Computed values

When HfV2Nb2N5 in I4mm is calculated with PBEsol, the atomic volume is 10 Å3/atom.
We ran PBE on MgZn5O6 in Cm (-1.6% biaxial strain in the (001) plane) and found that its atomic volume is 12 Å3/atom.
We ran PBEsol on Cd6S3SeTe2 in P3m1 and found that its atomic volume is 28 Å3/atom.
Experimentally, unstrained Fe (Im-3m) has a volume of 11.70 Å³/atom (8 K, diffraction). We ran MEAM (force field) on hcp Fe in P63/mmc (+0.5% biaxial strain in the (0001) plane) and found that its atomic volume is 12 Å3/atom.
When SrHfO3 in P63/mmc is calculated with PBEsol, the atomic volume is 14 Å3/atom.
We ran PBEsol on CoNi3Ge2Si2 in Pm and found that its atomic volume is 12 Å3/atom.
When GeO2 (P3221) is measured, the volume is 13.53 Å³/atom (diffraction). We ran MACE-MPA-0+D3(BJ) (machine-learned potential) on α-quartz GeO2 in P3221 and found that its atomic volume is 14 Å3/atom.
We ran PBEsol on PdNiGeSi in Pmm2 and found that its atomic volume is 13 Å3/atom.
We ran PBE on In5PdSn2 in Pmm2 and found that its atomic volume is 25 Å3/atom.
We ran PBEsol on Ge3Si3N8 in C2 and found that its atomic volume is 10 Å3/atom.
We ran PBE on WNi2Al in Fm-3m and found that its atomic volume is 13 Å3/atom.
We ran CHGNet 0.3.0 (machine-learned potential) on Cd4P6ICl in C2 (-0.8% biaxial strain in the (010) plane) and found that its atomic volume is 24 Å3/atom.
In the lab, CaCO3 (R-3c) shows a volume of 12.25 Å³/atom (diffraction). When calcite CaCO3 is calculated with PBE, the atomic volume is 13 Å3/atom.
When PbCdSSe in R3m is calculated with PET-OMat-S (machine-learned potential), the atomic volume is 32 Å3/atom.
When ScNbGa2Sb2 in Amm2 is calculated with PET-MAD-S 1.6 (machine-learned potential), the atomic volume is 20 Å3/atom.
When TiW3 in P2/m (-0.75% uniaxial strain along [001]) is calculated with EAM (force field), the atomic volume is 16 Å3/atom.
We ran PBEsol+D3(BJ) on AsAlO3 in R3m (at 6 GPa) and found that its atomic volume is 10 Å3/atom.
In experiments on TaB2 (P6/mmm), the volume is 8.98 Å³/atom (diffraction). We ran r²SCAN on hexagonal TaB2 and found that its atomic volume is 9 Å3/atom.
We ran PBE on Ag2InSn in Cmmm (+1% biaxial strain in the (010) plane) and found that its atomic volume is 22 Å3/atom.
When TiNbRu4Al2 in R-3m (-1% biaxial strain in the (0001) plane) is calculated with PET-OMat-S (machine-learned potential), the atomic volume is 14 Å3/atom.
When Sb3GaPAs3 in Pmm2 is calculated with PBEsol, the atomic volume is 23 Å3/atom.
When NiAuCuAl in F-43m is calculated with PW91, the atomic volume is 14 Å3/atom.
We ran GFN1-xTB (tight binding) on In3GaNAs3 in R3m and found that its atomic volume is 24 Å3/atom.
When HfZr2TiO8 in Pmm2 is calculated with PBE, the atomic volume is 11 Å3/atom.